Calculated properties

Compound, Symmetry, System, Theory, Result, expt.
Rb2In2As2O, C2/m, -, r2SCAN+rVV10, lowest frequency by r2SCAN with dispersion forces among the optical phonons at the zone's centre and the waves that double the cell 28 cm⁻¹, -
monoclinic Mg₃Te₂Se, No. 9, -, DD-r2SCANH with spin-orbit coupling, excess of the least direct gap over the band gap by DD-r2SCANH 0.00 eV, -
cubic NbRhSb, No. 216, (211) slab, DFT (r2SCAN), surface energy 1.18 J/m², -
tetragonal Ga₂Te₅, No. 87, -, hybrid DFT (HSE06), calculated least direct gap 1.55 eV; calculated band gap with spin-orbit coupling 1.44 eV, "Ga2Te5 (I4/m): smallest direct gap 1.36 eV (film, optical absorption corrected for scattering)"
tetragonal AgHg₂AlS₄, No. 82, -, DD-r2SCANH with spin-orbit coupling, calculated band gap 1.70 eV, -
rhombohedral Li₂ThPt₂, No. 166, -, DFT (r2SCAN), phonon-limited resistivity at 300 K along the best direction in r2SCAN 14.39 μΩ cm; ratio of the highest to the lowest resistivity by direction in r2SCAN 1.81; phonon-limited resistivity at 77 K by Ziman's formula in r2SCAN 4.05 μΩ cm; rise of the phonon-limited resistivity with temperature at 300 K in r2SCAN 0.354 % per K; Drude lifetime of the electrons at 300 K in r2SCAN 13.6 fs; plasma energy in r2SCAN 4.18 eV, -
trigonal Sb₄SiSe₄, No. 164, -, "Meep, on r2SCAN+D4", wire-grid extinction ratio at 193 nm 7.5 dB; wire-grid transmittance at 193 nm 22 %, -
cubic ReNi₇, No. 225, -, DFT (r2SCAN), shear modulus 95 GPa; Young's modulus 252 GPa, -
monoclinic Sc₂CuAl₂, No. 12, -, DFT (r2SCAN), density 3.70 g/cm³; energy above competing phases 70 meV/atom; cohesive energy 4.24 eV/atom; states at Fermi level 0.62 per eV per atom, -
trigonal Rh₇Ir₂, No. 162, -, vdW-DF-cx, formation energy -0.01 eV per atom, -
monoclinic Sr₃AgZn, No. 11, (001) slab, DFT (PBEsol), work function 2.61 eV, -
orthorhombic CBr₃F, No. 62, (001) slab, r2SCAN+rVV10, surface energy 0.12 J/m², -
orthorhombic Ag₂ZnIn₂S₅, No. 20, -, DFT (r2SCAN), density 4.74 g/cm³; energy above competing phases 14 meV/atom; cohesive energy 3.32 eV/atom, -
monoclinic Cu₂CdGeTe₃S, No. 8, -, DFT (r2SCAN), bulk modulus 56 GPa, -
Be2Ge2As3P, C2, -, "full matrix elements in PBEsol, on HSE06's bands", electron mobility from full matrix elements 470 cm²/(V s); hole mobility from full matrix elements 850 cm²/(V s), -
rhombohedral Sc₂In₂S, No. 166, -, DFT (r2SCAN), "resistivity at 300 K of a square wire 8 nm wide in r2SCAN, with any correction for spin-orbit coupling 71.9 μΩ cm; Drude lifetime of the electrons at 300 K in r2SCAN, with any correction for spin-orbit coupling 3.7 fs; phonon-limited resistivity at 77 K by Ziman's formula in r2SCAN, with any correction for spin-orbit coupling 15.54 μΩ cm; plasma energy in r2SCAN, with any correction for spin-orbit coupling 4.46 eV; rise of the phonon-limited resistivity with temperature at 300 K 0.340 % per K; ratio of the highest to the lowest resistivity by direction in r2SCAN, with any correction for spin-orbit coupling 1.56", -
Pt3Se4, R-3m, -, Boltzmann equation in r2SCAN+D4, "share of the lattice thermal conductivity that is tunnelling between modes at 300 K by the Boltzmann equation in r2SCAN 1.00 %; mean width of the phonons, as a share of their frequency, in r2SCAN with dispersion forces at 300 K 0.4 %", -
Zr6O2N, Pnnm, -, DFT (r2SCAN), phonon-limited resistivity at 300 K along the best direction in r2SCAN 44.98 μΩ cm, -
trigonal HgBiAs, No. 156, -, r2SCAN+rVV10, width of the hyperbolic range of photon energy 0.00 eV; chroma C* 1; lightness L* 87; redness a* 1; yellowness b* 1; least plasma energy over polarisations 4.44 eV, -
cubic Cd₂Ru₂O₇, No. 227, (110) slab, DFT (r2SCAN), ionization energy 5.88 eV, -
monoclinic Na₂MnGeO₄, No. 7, -, "r2SCAN, with HSE06's ε∞", "largest coupling of a longitudinal thickness vibration 12.6 %; largest longitudinal piezoelectric voltage coefficient 225.1 mV m/N; largest harvesting figure e31,f²/ε 15.3 GPa; largest coupling of a shear thickness vibration 22.5 %", -
hexagonal YNbN₂, No. 194, temperature: 300, Boltzmann equation in the hybrid HSE06, "mean lattice thermal conductivity at 300 K by the Boltzmann equation in HSE06 94.56 W/(m K); lattice thermal conductivity in its worst direction at 300 K by the Boltzmann equation in HSE06 64.27 W/(m K); ratio of the best direction's lattice thermal conductivity to the worst's at 300 K by the Boltzmann equation in HSE06 1.71; mean width of the phonons, as a share of their frequency, at 300 K by the Boltzmann equation in HSE06 0.26 %; share of the lattice thermal conductivity that is tunnelling between modes at 300 K by the Boltzmann equation in HSE06 0.07 %", -
hexagonal ScAlCO, No. 186, temperature: 100, Boltzmann equation in r2SCAN, "mean lattice thermal conductivity at 100 K by the Boltzmann equation in r2SCAN 177.62 W/(m K); lattice thermal conductivity in its worst direction at 100 K by the Boltzmann equation in r2SCAN 169.65 W/(m K); ratio of the best direction's lattice thermal conductivity to the worst's at 100 K by the Boltzmann equation in r2SCAN 1.07; mean width of the phonons, as a share of their frequency, at 100 K by the Boltzmann equation in r2SCAN 0.12 %; share of the lattice thermal conductivity that is tunnelling between modes at 100 K by the Boltzmann equation in r2SCAN 0.01 %", -
cubic ZnIn₅O₈, No. 216, -, "a learned potential, quasi-harmonic to first order, on a structure that the potential relaxed and DFT didn't", mean linear thermal expansion at 300 K by a learned potential 6.4 10⁻⁶/K; mean linear thermal expansion from 300 to 1000 K by a learned potential 7.6 10⁻⁶/K; mean Grüneisen parameter at 300 K by a learned potential 1.15; thermal pressure coefficient at 300 K by a learned potential 2.95 MPa/K; thermal expansion along a at 300 K by a learned potential 6.4 10⁻⁶/K; thermal expansion along b at 300 K by a learned potential 6.4 10⁻⁶/K, -
Hg2ZnS3, Cmc21, "gap: HSE06, wavelength: 589, thickness: 500", DFT (r2SCAN), calculated Kane energy of the transition across the least direct gap 5.14 eV, -
trigonal PtTe₅, No. 164, -, DFT (r2SCAN), bulk modulus 22 GPa, -
tetragonal Ta₅W₄, No. 139, -, DFT (r2SCAN), bulk modulus 245 GPa, -
MgMo2O4, Fd-3m, -, DFT (r2SCAN), density 5.73 g/cm³; energy above competing phases 185 meV/atom; cohesive energy 5.55 eV/atom, -
orthorhombic CsErZnTe₃, No. 63, -, "HSEsol, of the electrons alone, at long wavelengths", birefringence 0.394; refractive index 2.443, -
1T-PdTe₂, -, -, "the bands' velocities (r2SCAN, with PBEsol's spin-orbit correction)", plasma energy in r2SCAN 4.96 eV, "plasma energy 4.5 eV (roughly, in the basal plane, at a low temperature, from the optical conductivity's spectral weight, on a single crystal)"
tetragonal BeCdSn₂As₄, No. 82, -, Boltzmann equation in r2SCAN, "share of the lattice thermal conductivity that is tunnelling between modes at 300 K by the Boltzmann equation in r2SCAN 0.38 %; ratio of the best direction's lattice thermal conductivity to the worst's at 300 K by the Boltzmann equation in r2SCAN 1.17; lattice thermal conductivity in its worst direction at 300 K by the Boltzmann equation in r2SCAN 11.03 W/(m K); mean width of the phonons, as a share of their frequency, at 300 K by the Boltzmann equation in r2SCAN 0.54 %; mean lattice thermal conductivity in r2SCAN at 300 K 12.3 W/(m K)", -
HgCd2S3, Cc, -, Boltzmann equation in the hybrid HSE06, "ratio of the best direction's lattice thermal conductivity to the worst's at 300 K by the Boltzmann equation in HSE06 1.12; lattice thermal conductivity in its worst direction at 300 K by the Boltzmann equation in HSE06 2.12 W/(m K); mean width of the phonons, as a share of their frequency, at 300 K by the Boltzmann equation in HSE06 2.04 %; mean lattice thermal conductivity in HSE06 at 300 K 2.26 W/(m K)", -